diiron carbide (Pbcm, #57), (010) surface, d_slab = 7.3 Å
functional: GAM
remark: doubtful: it includes the strain energy of another functional's geometry
γ_surf: 2.68 J m⁻²

NbW₅Mo₂ (I4/mmm, #139), Nb-site Ti (TiNb), 1-in-4 replacement
functional: PBEsol
electronic density of states near the Fermi level (within about 0.4 eV): 0.447 states/eV per atom

Co₂Ni₂Cu, (101̄0) slab, ~8 Å thick, indexed on the ordered crystal's axes, outermost Ni replaced by Pt
functional: PBEsol
average nearest-neighbour interatomic distance: 2.391 Å
thickness d from the bottommost to the topmost atom: 8.011 Å
distance from a substituent to the closest unsubstituted atom of the slab: 2.494 Å

Ga₂Se₃S₂ (Cm, #8)
functional: HSE06
atomic volume: 24.7 Å³/atom

NbO (Pm-3m)
functional: GAM
electronic density of states near the Fermi level (within about 0.4 eV): 0.406 states/eV per atom

Ti₄CoPd (P4/mmm, #123), (101) surface, d_slab = 11.4 Å
functional: r²SCAN+rVV10
electronic density of states near the Fermi level (within about 0.2 eV): 0.820 states/eV per atom
spin polarization around the Fermi energy: 10.50 %
maximum spin magnetic moment on a single atom: 1.234 μB

FeCo6Pd (P3m1), (11-20) surface, 3.8 Å film
functional: HSE06
calculated E_gap: 0.00 eV

barium magnesium fluoride, (010) slab, t ≈ 7 Å, outermost F atoms replaced with H
functional: r²SCAN
electron affinity χ: 1.87 eV

Ba₂MgUO₆ (Fm3̄m, #225), Ba-site Sr (SrBa), 1-in-8 replacement
functional: LDA+SOC
substitutional energy: 0.29 eV

Th₂N₂S (P3̄m1, #164), (112̄0) surface, d_slab = 8.0 Å
functional: PBEsol
electron affinity χ: 2.16 eV

PtCuAl (F4̄3m, #216)
functional: PET-OMat-S (machine-learned potential)
lowest zone-center optical phonon frequency (negative if imaginary): 177.9 cm^-1

Nb₂TiMoC₄ (I4̄m2, #119), (100) surface, d_slab = 11.0 Å
functional: HSE06
vacuum work function: 3.73 eV

magnesium thioaluminate (I4̄2m, #121)
functional: AM05
atomic volume: 22.0 Å³/atom
measured: MgAl2S4 (Pnma): volume 19.10 Å³/atom (diffraction)

YZr₅In₆ (Immm, #71), (001) surface, d_slab = 20.0 Å
functional: LDA
remark: doubtful: it includes the strain energy of another functional's geometry
γ_surf: 1.57 J m⁻²

Mg₁₄CrGa (P6̄m2, #187), neutral Mg vacancy (VMg) (next to 2 Ga and 10 Mg), 32 atoms/cell
functional: r²SCAN+rVV10
electronic density of states near the Fermi level (within about 0.4 eV): 0.371 states/eV per atom
spin polarization around the Fermi energy: -4.96 %
maximum spin magnetic moment on a single atom: 4.209 μB

ZrMoO4 (I41/amd), (110) surface, 5.3 Å film
functional: HISS
electron affinity χ: 2.28 eV

copper germanium telluride (Imm2, #44), (010) surface, d_slab = 12.6 Å
functional: LDA
electronic density of states near the Fermi level (within about 0.2 eV): 0.211 states/eV per atom

Mo₄InGeC₂ (P6̄m2, #187), C-site Cl (ClC), 1-in-8 replacement
functional: rev-vdW-DF2
remark: doubtful: it includes the strain energy of another functional's geometry
substitutional energy: 2.87 eV

kesterite copper zinc germanium sulfide, Ge-site Cd (CdGe), 1-in-4 replacement
functional: PBEsol
remark: doubtful: the moment doesn't fit the electron count, so bands are partly filled on this k-mesh
net spin magnetization integrated over the cell: 0.516 μB
maximum spin magnetic moment on a single atom: 0.034 μB

Nb8Sn (I4/mmm)
functional: MACE-MPA-0 (machine-learned potential)
lowest zone-center optical phonon frequency (negative if imaginary): 81.06 cm^-1

Cr₄Fe (I4/m, #87)
functional: PET-OMat-S (machine-learned potential)
atomic volume: 11.4 Å³/atom

KCdCl3 (Imma), Zn substituting for Cd, 1 in 6
functional: PBEsol
substitutional energy: 0.14 eV

CrPd₂Au (P4/mmm, #123), neutral Cr vacancy (VCr), pure-element reservoirs, 32-atom supercell
functional: r²SCAN+rVV10
defect formation enthalpy ΔH_f: 1.59 eV

Mn₃Fe₄ (R3m, #160), Fe-site Ru (RuFe) (site 1 of 4), dopant: Ru, 25%
functional: r²SCAN+rVV10
remark: not the ground state; doubtful: the cells may be in different spin or electronic states, so their differences needn't come from the stated change
electronic density of states near the Fermi level (within about 0.4 eV): 0.867 states/eV per atom